Calculated properties

Compound & Symmetry & Case & Theory & Calculated E$_{g}$ [eV] & measured \\
\hline
NiTeS & #4 & - & HSE06 hybrid DFT & 0.5 & - \\
K2CrSe2 & Immm & - & HSE06 hybrid DFT & 2.6 & - \\
PaSe$_{2}$Cl & #6 & - & HSE06 hybrid DFT & 1.2 & - \\
Ti$_{3}$Co$_{7}$B$_{2}$ & #166 & - & GGA-PBE & 0.0 & - \\
Ni$_{2}$FeF$_{6}$ & #136 & - & r2SCAN+U & 2.8 & - \\
Cs4Cd2TeSe3 & Cm & - & HSE06 hybrid DFT & 2.9 & - \\
Pb$_{2}$Cl$_{3}$F & #13 & - & HSE06 hybrid DFT & 4.5 & - \\
Mg$_{3}$SnTe$_{4}$ & #164 & - & HSE06 hybrid DFT & 0.9 & - \\
BP$_{3}$N$_{6}$ & #9 & no spin & GGA-PBE & 3.3 & - \\
BiCdO$_{2}$Br & #107 & - & HSE06 hybrid DFT & 2.5 & BiCdO2Br (alloy, I4/mmm): band gap 2.76 eV (nanostructure, diffuse reflectance) \\
Ag$_{2}$MoO$_{4}$ & #227 & - & r2SCAN+rVV10 & 2.4 & optical gap 3.38 eV (the highest of five samples, the lowest being 3.30 eV, at an unstated temperature, by diffuse reflectance, on a powder) \\
Cs$_{2}$NiI$_{6}$ & #225 & - & HSE06 hybrid DFT & 0.4 & - \\